Relaxed structures from a DFT study of C on Mg's site in MgF2 (P42/mnm)

They can include metastable forms and reference structures, such as a clean host or a free molecule. Learned potentials proposed many of the starting structures, and made any amorphous part.

A periodic cell (1 C, 52 F and 25 Mg atoms, charge -3, net moment 1 μB), relaxed in DD-RSH-CAM with forces of up to 0.22 eV/Å left:
78
Lattice="9.2388 0 -3.0447 0 4.6194 -9.1341 4.6194 9.2388 0" pbc="T T T"
F 9.785 12.693 -10.752
F 7.053 4.585 -10.696
C 8.202 5.54 -10.67
Mg 6.867 7.11 -10.719
F 10.148 8.34 -10.718
F 8.379 10.163 -10.719
Mg 11.602 11.708 -10.708
Mg 9.38 4.537 -9.218
Mg 4.656 4.594 -9.207
F 1.502 6.057 -9.195
F 3.239 7.857 -9.179
Mg 9.281 9.278 -9.197
F 6.119 10.574 -9.171
F 10.629 10.702 -9.228
F 5.88 6.162 -9.107
F 7.782 8.019 -9.117
Mg 4.621 9.289 -9.149
F 12.61 12.337 -9.081
F 7.931 12.386 -9.097
F 12.826 10.102 -7.855
F 5.593 3.712 -7.701
F 3.731 5.477 -7.662
F 8.371 5.499 -7.657
Mg 2.327 6.91 -7.676
Mg 6.964 6.941 -7.693
F 10.182 8.344 -7.707
F 5.534 8.368 -7.669
F 3.723 10.168 -7.669
Mg 7.004 11.486 -7.65
Mg 11.621 11.484 -7.651
F 8.42 10.139 -7.629
F 5.708 12.851 -7.625
Mg 4.679 4.599 -6.175
Mg 9.253 4.593 -6.163
F 6.112 5.948 -6.205
F 10.619 5.97 -6.161
F 3.22 7.803 -6.207
F 7.951 7.785 -6.198
F 3.31 3.175 -6.12
F 7.852 3.216 -6.132
F 1.503 6.007 -6.122
Mg 4.632 9.243 -6.074
Mg 9.321 9.205 -6.141
F 6.092 10.643 -6.134
F 10.64 10.666 -6.133
F 5.644 8.184 -4.935
F 5.561 3.758 -4.655
F 3.772 5.519 -4.673
Mg 6.951 6.923 -4.662
Mg 11.594 6.913 -4.655
F 8.367 10.1 -4.666
Mg 2.364 2.283 -4.602
Mg 6.959 2.302 -4.585
F 0.998 3.726 -4.608
F 10.17 3.746 -4.602
F 8.383 5.548 -4.649
Mg 2.376 6.949 -4.625
F 10.175 8.338 -4.585
F 8.238 0.989 -4.376
F 12.592 7.664 -3.185
F 7.829 7.83 -3.177
F 1.586 1.537 -3.095
F 5.825 1.578 -3.139
F 3.321 3.273 -3.11
F 7.74 3.438 -3.147
Mg 4.658 4.675 -3.123
Mg 9.264 4.659 -3.111
F 6.09 6.005 -3.106
F 10.675 6.03 -3.11
F 3.131 7.685 -3.109
Mg 9.219 9.246 -3.095
Mg 2.341 2.323 -1.595
F 5.503 3.814 -1.561
F 3.718 5.486 -1.588
Mg 7.007 6.955 -1.575
F 3.754 0.914 -1.549
F 5.748 8.263 -1.337
Mg 4.696 9.214 -0.142

A periodic cell (1 C, 52 F and 25 Mg atoms, charge -4), relaxed in DD-RSH-CAM:
78
Lattice="9.2388 0 -3.0447 0 4.6194 -9.1341 4.6194 9.2388 0" pbc="T T T"
C 8.97 6.017 -10.99
Mg 7.15 7.04 -10.861
F 10.282 8.527 -10.735
F 8.355 10.127 -10.738
Mg 11.589 11.543 -10.705
F 10.143 12.949 -10.707
F 7.591 5.47 -9.836
F 1.579 6.031 -9.388
Mg 9.271 4.616 -9.308
F 3.282 7.898 -9.331
Mg 4.551 4.647 -9.161
Mg 4.681 9.171 -9.166
Mg 9.26 9.216 -9.21
F 6.145 10.503 -9.179
F 10.548 10.703 -9.226
F 7.92 12.357 -9.166
F 12.463 12.368 -9.191
F 7.739 7.983 -9.109
F 5.588 6.194 -8.891
F 12.78 10.131 -7.932
F 5.504 3.716 -7.678
Mg 6.918 6.874 -7.708
F 10.162 8.309 -7.693
F 3.733 10.128 -7.71
F 8.4 10.115 -7.655
Mg 11.562 11.521 -7.696
F 3.505 5.369 -7.6
F 5.545 8.367 -7.61
Mg 6.967 11.441 -7.644
F 8.387 5.558 -7.543
Mg 1.836 6.644 -7.534
F 5.595 12.668 -7.481
F 7.791 3.261 -6.198
Mg 4.594 4.62 -6.16
Mg 9.271 4.585 -6.174
F 6.079 5.93 -6.161
F 3.127 7.731 -6.209
F 7.897 7.807 -6.18
Mg 9.286 9.197 -6.154
F 10.578 10.674 -6.201
F 3.276 3.132 -6.107
F 10.691 5.939 -6.083
Mg 4.586 9.159 -6.078
F 6.119 10.517 -6.119
F 1.583 5.798 -5.772
F 5.583 8.149 -4.858
Mg 6.928 2.316 -4.686
F 5.503 3.694 -4.688
F 8.418 5.593 -4.658
Mg 6.962 6.929 -4.653
F 12.794 10.202 -4.75
Mg 2.3 2.262 -4.634
F 0.876 3.629 -4.615
F 10.161 3.737 -4.636
F 3.854 5.546 -4.588
Mg 2.435 6.947 -4.554
Mg 11.606 6.902 -4.619
F 10.15 8.313 -4.616
F 8.4 10.112 -4.643
Mg 13.78 9.304 -3.44
F 7.673 3.527 -3.329
F 3.319 3.288 -3.151
F 1.612 1.51 -3.094
F 5.993 1.476 -3.137
Mg 4.721 4.628 -3.103
Mg 9.272 4.621 -3.134
F 6.13 5.979 -3.116
F 10.65 6.043 -3.119
F 7.9 7.805 -3.106
F 12.417 7.805 -3.106
Mg 9.286 9.246 -3.101
F 3.14 7.73 -3.044
F 3.783 0.885 -1.62
Mg 2.417 2.359 -1.635
F 5.614 3.717 -1.61
F 3.814 5.514 -1.564
Mg 6.966 6.905 -1.572
F 5.628 8.146 -1.355

A periodic cell (1 C, 52 F and 25 Mg atoms, charge +1, net moment 1 μB), relaxed in HSE06:
78
Lattice="9.2388 0 -3.0447 0 4.6194 -9.1341 4.6194 9.2388 0" pbc="T T T"
F 8.332 5.357 -11.091
Mg 6.751 7.096 -10.664
F 8.336 10.155 -10.668
F 10.212 12.96 -10.675
F 10.167 8.4 -10.641
Mg 11.452 11.462 -10.513
F 6.07 5.994 -9.202
F 10.562 6.046 -9.175
F 7.854 7.769 -9.202
Mg 4.614 4.609 -9.13
F 1.394 6.143 -9.145
F 3.235 7.901 -9.145
Mg 9.19 9.238 -9.122
Mg 4.592 9.299 -9.126
F 6.026 10.631 -9.136
F 7.877 12.434 -9.142
F 12.43 12.468 -9.117
Mg 9.366 4.489 -9.044
F 10.605 10.622 -9.025
Mg 2.292 6.936 -7.661
Mg 11.516 6.979 -7.686
F 5.543 8.326 -7.655
F 5.541 3.706 -7.589
F 8.326 5.454 -7.646
F 3.722 5.552 -7.637
Mg 6.941 6.897 -7.623
F 10.123 8.344 -7.612
F 8.303 10.136 -7.596
F 12.977 10.122 -7.588
F 3.706 10.224 -7.611
Mg 6.917 11.564 -7.614
F 0.906 3.621 -7.459
Mg 11.566 11.534 -7.546
F 10.588 6.02 -6.189
F 3.225 3.215 -6.066
Mg 9.221 4.598 -6.073
Mg 4.567 4.659 -6.116
F 6.038 5.986 -6.115
F 7.88 7.792 -6.107
F 3.197 7.87 -6.135
F 12.404 7.889 -6.101
Mg 4.631 9.239 -6.131
Mg 9.221 9.243 -6.085
F 6.047 10.598 -6.06
F 7.863 3.152 -5.989
F 10.68 10.616 -6.002
Mg 11.431 6.869 -4.705
F 5.551 8.267 -4.677
F 5.43 3.798 -4.556
F 10.183 3.773 -4.559
F 8.354 5.52 -4.555
F 3.657 5.59 -4.597
Mg 6.946 6.89 -4.588
F 8.342 10.133 -4.552
Mg 2.33 2.279 -4.55
Mg 6.753 2.47 -4.534
F 0.921 3.645 -4.473
F 10.195 8.352 -4.541
F 8.331 0.737 -4.131
Mg 4.748 9.106 -3.151
Mg 4.52 4.722 -3.055
F 6.025 5.995 -3.082
F 7.865 7.804 -3.073
F 1.371 1.382 -3.025
F 6.002 1.431 -3.034
F 3.205 3.236 -3.03
F 7.807 3.217 -3.036
Mg 9.265 4.627 -3.034
F 10.708 6.12 -3.039
F 12.63 8.141 -3.043
Mg 9.206 9.224 -3.032
C 13.299 9.296 -3.044
F 5.521 8.239 -1.685
F 3.737 0.912 -1.521
Mg 2.304 2.302 -1.5
F 5.436 3.814 -1.548
F 3.672 5.64 -1.508
Mg 6.908 6.942 -1.523

A periodic cell (1 C, 52 F and 25 Mg atoms, charge +2), relaxed in HSE06 with forces of up to 0.21 eV/Å left:
78
Lattice="9.2388 0 -3.0447 0 4.6194 -9.1341 4.6194 9.2388 0" pbc="T T T"
F 10.218 8.227 -10.683
F 10.191 12.955 -10.681
Mg 6.915 6.928 -10.638
F 8.488 10.048 -10.633
Mg 11.426 11.455 -10.504
F 8.241 5.583 -10.381
F 10.675 5.972 -9.153
F 3.147 7.744 -9.152
Mg 4.615 9.222 -9.155
F 6.065 10.642 -9.156
F 7.932 12.372 -9.158
F 12.46 12.447 -9.162
Mg 4.653 4.631 -9.148
F 0.684 5.59 -9.137
F 5.926 6.093 -9.098
F 7.803 7.857 -9.097
Mg 9.314 9.074 -9.098
C 5.052 13.539 -9.141
Mg 9.095 4.747 -8.968
F 10.609 10.566 -9.047
F 5.629 13.026 -8.034
F 3.616 5.477 -7.663
F 3.698 10.216 -7.686
F 12.927 10.226 -7.739
F 5.53 3.741 -7.634
Mg 6.886 6.971 -7.582
F 10.209 8.237 -7.555
F 5.482 8.364 -7.621
F 8.402 10.005 -7.616
Mg 7.144 11.375 -7.647
Mg 11.514 11.576 -7.571
F 8.26 5.572 -7.474
Mg 2.444 6.986 -7.486
F 3.198 3.229 -6.173
F 6.007 10.72 -6.2
F 7.795 3.257 -6.092
Mg 4.638 4.612 -6.101
F 10.635 5.934 -6.144
F 5.962 6.076 -6.066
Mg 9.284 9.194 -6.055
Mg 4.647 9.299 -6.127
F 10.571 10.671 -6.097
Mg 9.191 4.589 -6.046
F 7.838 7.85 -6.049
F 3.265 7.88 -6.025
F 12.861 10.204 -4.84
Mg 11.453 6.829 -4.688
Mg 2.299 2.325 -4.636
Mg 6.909 2.304 -4.554
F 0.858 3.706 -4.586
F 5.557 3.747 -4.573
F 10.185 3.664 -4.556
F 3.738 5.527 -4.585
Mg 2.359 6.878 -4.558
Mg 6.92 6.956 -4.556
F 5.536 8.406 -4.559
F 8.309 10.134 -4.579
F 8.372 5.553 -4.497
F 10.217 8.316 -4.516
F 3.251 3.272 -3.159
Mg 4.5 9.367 -3.2
F 1.422 1.398 -3.054
Mg 4.666 4.655 -3.071
F 5.977 1.417 -3.024
F 7.852 3.205 -3.031
Mg 9.285 4.551 -3.048
F 6.02 6.092 -2.976
F 10.737 6.081 -3.036
F 3.285 7.786 -3.006
F 7.83 7.843 -2.984
F 13.039 8.536 -3.047
Mg 9.223 9.261 -3.045
Mg 2.424 2.407 -1.69
F 3.613 0.875 -1.49
F 5.5 3.728 -1.534
F 3.705 5.566 -1.494
Mg 7.147 6.739 -1.526
F 5.624 8.416 -1.124

A periodic cell (1 C, 52 F and 25 Mg atoms), relaxed in HSE06 with forces of up to 0.36 eV/Å left:
78
Lattice="9.2388 0 -3.0447 0 4.6194 -9.1341 4.6194 9.2388 0" pbc="T T T"
F 12.551 12.557 -11.914
C 13.615 13.622 -11.778
F 8.29 5.228 -10.746
Mg 6.845 6.99 -10.685
F 10.194 8.383 -10.638
F 8.357 10.138 -10.633
F 10.154 12.936 -10.626
Mg 11.471 11.482 -10.534
F 6.055 6.007 -9.159
F 10.605 5.981 -9.163
F 7.875 7.751 -9.182
Mg 4.593 4.636 -9.125
F 1.526 6.131 -9.09
F 3.276 7.909 -9.138
Mg 9.238 9.191 -9.123
Mg 4.622 9.283 -9.114
F 6.039 10.636 -9.115
F 10.601 10.616 -9.052
F 7.832 12.454 -9.107
F 12.438 12.454 -9.071
Mg 9.224 4.601 -8.996
F 5.226 12.911 -7.701
F 5.515 3.713 -7.619
F 8.326 5.547 -7.583
F 3.756 5.56 -7.587
Mg 6.917 6.934 -7.599
Mg 2.351 6.961 -7.631
F 10.138 8.291 -7.608
F 5.556 8.358 -7.605
F 8.308 10.066 -7.614
F 3.703 10.174 -7.576
F 12.947 10.157 -7.624
Mg 6.994 11.479 -7.635
Mg 11.541 11.534 -7.547
F 3.154 3.253 -6.132
F 7.779 3.308 -6.094
Mg 4.629 4.615 -6.087
F 6.029 6.016 -6.085
F 10.632 6.011 -6.104
F 3.22 7.839 -6.089
F 7.861 7.821 -6.083
Mg 4.626 9.245 -6.059
Mg 9.257 9.213 -6.075
F 6.001 10.697 -6.118
F 10.521 10.701 -6.105
Mg 9.231 4.621 -6.041
F 12.781 10.215 -4.824
Mg 6.91 2.325 -4.572
F 5.485 3.69 -4.558
F 10.167 3.745 -4.556
F 3.696 5.52 -4.579
Mg 2.311 6.917 -4.59
Mg 6.927 6.936 -4.552
Mg 11.553 6.94 -4.625
F 5.55 8.344 -4.592
F 8.325 10.133 -4.575
Mg 2.325 2.303 -4.549
F 0.914 3.705 -4.526
F 8.357 5.545 -4.543
F 10.21 8.354 -4.54
F 1.421 1.417 -3.058
F 6.088 5.919 -3.086
F 3.196 7.818 -3.084
F 7.93 7.786 -3.067
F 6.007 1.407 -3.023
F 3.223 3.236 -3.03
F 7.842 3.215 -3.01
Mg 4.604 4.644 -3.041
Mg 9.262 4.619 -3.034
F 10.7 6.084 -3.04
Mg 4.628 9.248 -2.971
Mg 9.236 9.238 -3.035
F 5.592 8.161 -1.782
Mg 6.948 6.914 -1.551
F 3.742 0.92 -1.529
Mg 2.291 2.289 -1.497
F 5.513 3.757 -1.506
F 3.735 5.607 -1.499

A periodic cell (1 C, 52 F and 25 Mg atoms, charge -1, atomic moments summing to 0.6 μB), relaxed in HSE06 with forces of up to 0.20 eV/Å left:
78
Lattice="9.2388 0 -3.0447 0 4.6194 -9.1341 4.6194 9.2388 0" pbc="T T T"
Mg 6.901 6.928 -10.662
F 10.141 8.277 -10.692
F 8.344 10.122 -10.673
Mg 11.585 11.563 -10.686
F 10.143 12.945 -10.658
F 8.218 5.646 -10.36
Mg 4.621 4.605 -9.161
Mg 9.23 4.603 -9.164
F 0.315 4.915 -9.15
C 1.175 5.779 -9.16
F 3.184 7.785 -9.157
Mg 9.241 9.221 -9.157
F 6.04 10.603 -9.164
F 10.638 10.615 -9.171
F 7.834 12.458 -9.16
F 10.665 6.041 -9.108
F 5.916 6.073 -9.121
F 7.77 7.92 -9.127
Mg 4.614 9.244 -9.15
F 12.446 12.429 -9.12
F 5.527 3.72 -7.657
F 8.341 10.135 -7.652
F 12.957 10.142 -7.665
F 3.664 5.504 -7.637
F 8.344 5.549 -7.6
Mg 6.931 6.92 -7.643
F 5.495 8.299 -7.629
F 10.145 8.317 -7.633
F 3.697 10.092 -7.614
Mg 6.943 11.518 -7.634
Mg 11.549 11.529 -7.633
Mg 2.371 6.978 -7.526
F 1.051 3.6 -7.309
F 10.551 10.688 -6.151
F 3.329 3.141 -6.094
F 7.778 3.29 -6.146
Mg 4.639 4.595 -6.117
Mg 9.234 4.606 -6.115
F 6.012 6.014 -6.121
F 10.649 5.992 -6.073
F 3.24 7.846 -6.051
F 7.836 7.836 -6.121
Mg 4.645 9.234 -6.095
Mg 9.229 9.241 -6.115
F 6.096 10.538 -6.102
F 12.848 10.263 -4.898
Mg 2.319 2.301 -4.634
Mg 6.91 2.305 -4.609
F 0.928 3.706 -4.55
F 5.546 3.718 -4.586
F 10.143 3.657 -4.576
F 3.724 5.52 -4.604
F 8.333 5.503 -4.605
Mg 6.942 6.923 -4.592
Mg 11.589 6.949 -4.558
F 5.544 8.304 -4.612
F 10.162 8.331 -4.628
F 8.334 10.117 -4.568
Mg 2.304 6.907 -4.542
F 1.435 1.422 -3.115
F 5.987 1.418 -3.065
F 3.261 3.235 -3.128
F 7.841 3.204 -3.063
Mg 4.645 4.632 -3.079
Mg 9.221 4.617 -3.074
F 6.093 5.931 -3.102
F 10.617 5.967 -3.062
F 12.395 7.739 -3.054
F 3.224 7.799 -3.085
F 7.956 7.751 -3.104
Mg 4.623 9.224 -3.053
Mg 9.279 9.203 -3.077
F 5.682 8.228 -1.859
Mg 2.377 2.358 -1.659
F 3.702 5.479 -1.558
Mg 6.953 6.9 -1.565
F 3.68 0.89 -1.547
F 5.498 3.696 -1.541

A periodic cell (1 C, 52 F and 25 Mg atoms, charge -2, atomic moments summing to 1.1 μB), relaxed in HSE06:
78
Lattice="9.2388 0 -3.0447 0 4.6194 -9.1341 4.6194 9.2388 0" pbc="T T T"
Mg 6.899 6.931 -10.668
F 8.346 10.119 -10.685
Mg 11.585 11.576 -10.681
F 10.177 8.36 -10.637
F 10.141 12.948 -10.64
F 8.135 5.609 -10.32
Mg 4.571 4.639 -9.157
Mg 9.229 4.605 -9.198
F 0.354 4.943 -9.158
C 1.257 5.882 -9.164
F 3.229 7.836 -9.157
Mg 9.243 9.239 -9.156
F 6.054 10.585 -9.16
F 10.629 10.64 -9.158
F 7.859 12.424 -9.154
F 10.643 6.032 -9.097
F 5.888 6.101 -9.112
F 7.778 7.923 -9.125
Mg 4.612 9.249 -9.146
F 12.449 12.42 -9.104
F 5.533 3.729 -7.665
F 12.943 10.125 -7.673
F 3.732 5.522 -7.572
F 8.338 5.551 -7.602
Mg 2.31 6.916 -7.608
Mg 6.927 6.917 -7.646
F 5.517 8.314 -7.621
F 10.149 8.334 -7.631
F 3.711 10.115 -7.606
F 8.333 10.127 -7.647
Mg 6.941 11.513 -7.63
Mg 11.55 11.534 -7.625
F 1.024 3.524 -7.262
F 10.518 10.719 -6.159
F 3.332 3.133 -6.083
F 7.777 3.302 -6.14
Mg 4.651 4.588 -6.11
Mg 9.239 4.628 -6.124
F 6.038 6.002 -6.107
F 10.643 6.025 -6.094
F 3.227 7.824 -6.099
F 7.843 7.831 -6.117
Mg 4.631 9.219 -6.097
Mg 9.229 9.245 -6.112
F 6.114 10.506 -6.081
F 12.764 10.22 -4.958
Mg 2.314 2.302 -4.613
Mg 6.921 2.309 -4.601
F 0.925 3.713 -4.551
F 5.535 3.704 -4.581
F 10.176 3.74 -4.637
F 3.721 5.506 -4.595
F 8.342 5.511 -4.598
Mg 2.309 6.914 -4.577
Mg 6.946 6.917 -4.578
Mg 11.596 6.957 -4.57
F 5.531 8.28 -4.623
F 10.163 8.335 -4.634
F 8.338 10.114 -4.567
F 1.415 1.403 -3.133
F 5.997 1.423 -3.078
F 3.242 3.213 -3.088
F 7.824 3.229 -3.065
Mg 4.63 4.611 -3.07
Mg 9.262 4.573 -3.076
F 6.106 5.892 -3.113
F 10.614 5.979 -3.065
F 12.374 7.739 -3.057
F 3.219 7.791 -3.112
F 7.961 7.756 -3.103
Mg 9.297 9.206 -3.073
Mg 4.627 9.215 -3.028
F 5.648 8.134 -1.907
F 3.748 0.911 -1.601
Mg 2.315 2.297 -1.583
F 3.713 5.497 -1.565
Mg 6.96 6.889 -1.56
F 5.511 3.707 -1.54

A periodic cell (1 C, 52 F and 25 Mg atoms, charge -3, atomic moments summing to 0.5 μB), relaxed in HSE06 with forces of up to 0.18 eV/Å left:
78
Lattice="9.2388 0 -3.0447 0 4.6194 -9.1341 4.6194 9.2388 0" pbc="T T T"
F 9.793 12.658 -10.755
F 7.037 4.599 -10.688
C 8.221 5.568 -10.687
Mg 6.879 7.11 -10.725
F 10.155 8.329 -10.722
F 8.379 10.174 -10.722
Mg 11.613 11.695 -10.7
Mg 4.661 4.595 -9.213
Mg 9.377 4.556 -9.236
F 1.476 6.046 -9.187
F 3.233 7.847 -9.189
Mg 9.287 9.275 -9.2
F 6.105 10.569 -9.181
F 10.639 10.692 -9.214
F 5.861 6.176 -9.119
F 7.783 8.024 -9.125
Mg 4.608 9.281 -9.14
F 12.641 12.328 -9.072
F 7.932 12.392 -9.103
F 12.831 10.077 -7.763
F 5.617 3.71 -7.709
F 3.716 5.476 -7.666
F 8.363 5.512 -7.676
Mg 2.324 6.906 -7.672
Mg 6.96 6.946 -7.694
F 10.196 8.337 -7.707
Mg 6.995 11.482 -7.656
F 5.708 12.872 -7.652
F 5.542 8.369 -7.642
F 8.415 10.141 -7.63
F 3.706 10.159 -7.64
Mg 11.629 11.483 -7.634
Mg 4.669 4.592 -6.181
Mg 9.267 4.608 -6.168
F 6.102 5.943 -6.205
F 10.638 6.004 -6.162
F 3.236 7.819 -6.214
F 7.954 7.788 -6.194
F 3.307 3.163 -6.116
F 7.858 3.24 -6.13
F 1.494 6.017 -6.103
Mg 9.328 9.2 -6.137
F 6.064 10.638 -6.141
F 10.62 10.678 -6.127
Mg 4.625 9.251 -6.037
F 5.621 8.196 -4.862
F 5.567 3.746 -4.66
F 3.764 5.52 -4.674
F 8.391 5.569 -4.652
Mg 6.941 6.922 -4.658
Mg 11.627 6.938 -4.657
F 8.347 10.098 -4.67
Mg 2.331 2.259 -4.594
Mg 6.965 2.3 -4.591
F 1.01 3.738 -4.614
F 10.179 3.739 -4.614
Mg 2.413 6.979 -4.615
F 10.205 8.34 -4.575
F 8.243 0.961 -4.431
F 7.749 3.444 -3.153
F 12.632 7.658 -3.164
F 7.839 7.836 -3.185
F 1.508 1.48 -3.1
F 5.814 1.582 -3.137
F 3.302 3.244 -3.11
Mg 4.648 4.659 -3.125
Mg 9.278 4.662 -3.116
F 6.09 5.983 -3.107
F 10.696 6.025 -3.111
F 3.205 7.739 -3.1
Mg 9.221 9.248 -3.098
F 3.738 0.907 -1.554
Mg 2.31 2.291 -1.607
F 5.497 3.804 -1.555
F 3.704 5.475 -1.592
Mg 6.997 6.963 -1.587
F 5.732 8.29 -1.413
Mg 4.699 9.21 -0.153

A periodic cell (1 C, 52 F and 25 Mg atoms, charge -4), relaxed in HSE06:
78
Lattice="9.2388 0 -3.0447 0 4.6194 -9.1341 4.6194 9.2388 0" pbc="T T T"
C 8.958 6.073 -10.955
Mg 7.128 7.054 -10.854
F 10.328 8.536 -10.759
F 8.365 10.141 -10.731
Mg 11.594 11.55 -10.69
F 10.144 12.941 -10.694
F 7.577 5.424 -9.892
F 1.6 5.931 -9.392
Mg 9.3 4.638 -9.32
F 3.227 7.844 -9.263
Mg 4.553 4.661 -9.176
Mg 9.268 9.191 -9.225
F 6.128 10.473 -9.183
F 10.552 10.699 -9.21
F 7.91 12.374 -9.171
F 12.51 12.368 -9.172
F 7.707 8.005 -9.108
Mg 4.653 9.133 -9.141
F 5.599 6.236 -8.956
F 12.785 10.116 -7.848
F 5.523 3.725 -7.693
Mg 6.915 6.883 -7.704
F 10.171 8.288 -7.7
F 3.724 10.126 -7.688
F 8.398 10.125 -7.664
Mg 6.947 11.445 -7.659
Mg 11.571 11.53 -7.681
F 3.525 5.4 -7.616
F 8.405 5.582 -7.584
Mg 1.872 6.662 -7.559
F 5.539 8.347 -7.575
F 5.557 12.695 -7.589
F 7.796 3.289 -6.185
Mg 4.585 4.616 -6.163
Mg 9.286 4.599 -6.183
F 6.086 5.917 -6.165
F 3.147 7.748 -6.222
F 7.893 7.82 -6.181
Mg 9.291 9.2 -6.163
F 10.578 10.677 -6.188
F 3.253 3.14 -6.123
F 10.719 5.946 -6.093
F 6.085 10.518 -6.129
Mg 4.577 9.168 -6.042
F 1.643 5.763 -5.781
F 5.568 8.157 -4.795
F 12.841 10.202 -4.753
Mg 6.951 2.306 -4.669
F 5.478 3.66 -4.688
F 8.44 5.62 -4.672
Mg 2.281 2.241 -4.627
F 0.869 3.614 -4.628
F 10.158 3.708 -4.634
F 3.879 5.571 -4.579
Mg 6.956 6.929 -4.645
Mg 11.645 6.937 -4.623
Mg 2.46 6.967 -4.552
F 10.168 8.31 -4.629
F 8.38 10.114 -4.649
Mg 13.809 9.313 -3.377
F 7.645 3.57 -3.325
F 3.276 3.283 -3.156
F 1.552 1.445 -3.102
F 5.995 1.459 -3.132
Mg 4.707 4.615 -3.096
Mg 9.275 4.632 -3.134
F 6.134 5.952 -3.114
F 10.656 6.063 -3.123
F 3.196 7.783 -3.051
F 7.905 7.807 -3.101
F 12.425 7.842 -3.078
Mg 9.293 9.234 -3.111
F 3.777 0.897 -1.645
Mg 2.382 2.326 -1.646
F 5.571 3.685 -1.599
Mg 6.948 6.903 -1.573
F 3.793 5.502 -1.543
F 5.577 8.124 -1.397

A periodic cell (52 F and 26 Mg atoms), relaxed in DD-RSH-CAM:
78
Lattice="9.2388 0 -3.0447 0 4.6194 -9.1341 4.6194 9.2388 0" pbc="T T T"
F 8.362 10.142 -10.653
Mg 11.551 11.532 -10.667
F 10.161 12.962 -10.703
F 8.302 5.497 -10.643
Mg 6.914 6.922 -10.645
F 10.13 8.326 -10.616
F 7.808 7.832 -9.15
F 6.011 10.663 -9.166
F 7.878 12.412 -9.154
F 12.475 12.416 -9.178
Mg 4.635 4.605 -9.136
Mg 9.24 4.614 -9.144
F 6.068 5.984 -9.1
F 10.68 5.991 -9.131
F 1.341 6.07 -9.137
F 3.208 7.826 -9.124
Mg 4.615 9.244 -9.143
Mg 9.229 9.233 -9.131
F 10.644 10.639 -9.11
F 0.937 3.717 -7.607
F 5.532 3.707 -7.623
F 3.672 5.494 -7.625
F 8.379 5.55 -7.606
Mg 2.298 6.926 -7.605
Mg 6.945 6.939 -7.606
F 5.494 8.321 -7.6
F 10.085 8.311 -7.612
F 3.712 10.116 -7.623
F 8.308 10.113 -7.639
F 12.973 10.166 -7.578
Mg 6.934 11.539 -7.62
Mg 11.564 11.554 -7.615
F 3.249 3.177 -6.07
F 7.856 3.216 -6.086
Mg 4.625 4.61 -6.094
Mg 9.256 4.62 -6.094
F 6.046 5.997 -6.121
F 10.67 6.004 -6.105
F 3.188 7.855 -6.074
F 7.812 7.861 -6.058
Mg 4.602 9.239 -6.085
Mg 9.233 9.248 -6.085
F 6.003 10.642 -6.093
F 10.609 10.681 -6.109
Mg 2.295 2.304 -4.564
Mg 6.924 2.32 -4.559
F 0.885 3.692 -4.601
F 10.146 3.742 -4.556
F 3.774 5.547 -4.567
F 8.364 5.537 -4.579
Mg 2.31 6.929 -4.567
Mg 6.913 6.919 -4.573
Mg 11.56 6.932 -4.573
F 5.479 8.308 -4.573
F 10.186 8.364 -4.554
F 12.922 10.141 -4.572
F 8.326 10.151 -4.556
F 5.551 3.746 -4.54
F 3.214 3.219 -3.068
F 10.65 6.033 -3.055
F 7.79 7.875 -3.079
F 1.383 1.442 -3.001
F 5.98 1.446 -3.025
F 7.848 3.196 -3.012
Mg 4.63 4.625 -3.048
Mg 9.243 4.615 -3.036
F 6.05 6.026 -3.029
F 12.517 7.788 -3.042
F 3.179 7.867 -3.048
Mg 4.619 9.245 -3.035
Mg 9.223 9.254 -3.043
F 3.729 5.532 -1.562
F 3.697 0.896 -1.476
Mg 2.307 2.326 -1.512
F 5.496 3.717 -1.526
Mg 6.945 6.936 -1.534
F 5.556 8.361 -1.536
Mg 0 0 0

A periodic cell (1 C, 52 F and 25 Mg atoms, charge +2), relaxed in DD-RSH-CAM:
78
Lattice="9.2388 0 -3.0447 0 4.6194 -9.1341 4.6194 9.2388 0" pbc="T T T"
F 10.177 12.957 -10.672
Mg 6.9 6.927 -10.618
F 10.243 8.264 -10.647
F 8.516 10.057 -10.648
Mg 11.413 11.447 -10.52
F 8.195 5.569 -10.377
F 0.623 5.515 -9.187
Mg 4.605 9.222 -9.161
F 6.041 10.662 -9.184
F 7.891 12.385 -9.162
F 12.473 12.413 -9.195
C 5.026 13.484 -9.192
Mg 4.655 4.636 -9.12
F 10.685 5.985 -9.136
F 3.143 7.725 -9.121
F 7.816 7.872 -9.111
Mg 9.337 9.08 -9.082
F 10.615 10.586 -9.057
Mg 9.082 4.75 -8.977
F 5.952 6.084 -9.046
F 5.618 12.986 -8.128
F 3.681 10.18 -7.729
F 12.961 10.246 -7.733
Mg 7.157 11.35 -7.66
F 5.538 3.731 -7.626
F 3.629 5.483 -7.623
Mg 6.898 6.982 -7.57
F 5.471 8.364 -7.609
F 8.454 10.011 -7.593
Mg 11.537 11.578 -7.57
F 8.273 5.559 -7.483
F 10.225 8.243 -7.53
Mg 2.454 6.997 -7.449
F 3.221 3.184 -6.193
F 10.629 5.956 -6.166
F 6.003 10.719 -6.233
F 7.843 3.233 -6.086
Mg 4.651 4.609 -6.084
Mg 9.211 4.587 -6.061
F 5.947 6.114 -6.064
Mg 4.63 9.312 -6.139
F 10.591 10.685 -6.111
F 3.245 7.896 -5.999
F 7.823 7.87 -6.043
Mg 9.302 9.208 -6.037
F 12.823 10.181 -4.892
Mg 11.427 6.827 -4.699
Mg 2.301 2.327 -4.632
F 0.871 3.704 -4.62
F 10.197 3.713 -4.554
F 3.778 5.534 -4.564
Mg 6.915 6.968 -4.559
F 5.503 8.439 -4.575
F 8.322 10.145 -4.552
Mg 6.915 2.302 -4.55
F 5.557 3.756 -4.543
F 8.389 5.531 -4.53
Mg 2.378 6.883 -4.538
F 10.212 8.336 -4.528
Mg 4.5 9.376 -3.209
F 3.251 3.27 -3.133
Mg 4.664 4.659 -3.06
F 10.706 6.115 -3.054
F 13.033 8.489 -3.077
F 1.403 1.449 -3.004
F 5.966 1.441 -3.01
F 7.852 3.188 -3.001
Mg 9.272 4.545 -3.05
F 6.06 6.066 -3
F 3.313 7.763 -2.967
F 7.802 7.852 -2.962
Mg 9.227 9.265 -3.025
Mg 2.438 2.424 -1.67
F 3.66 0.888 -1.459
F 5.481 3.74 -1.53
F 3.649 5.537 -1.515
Mg 7.156 6.724 -1.532
F 5.558 8.381 -1.165
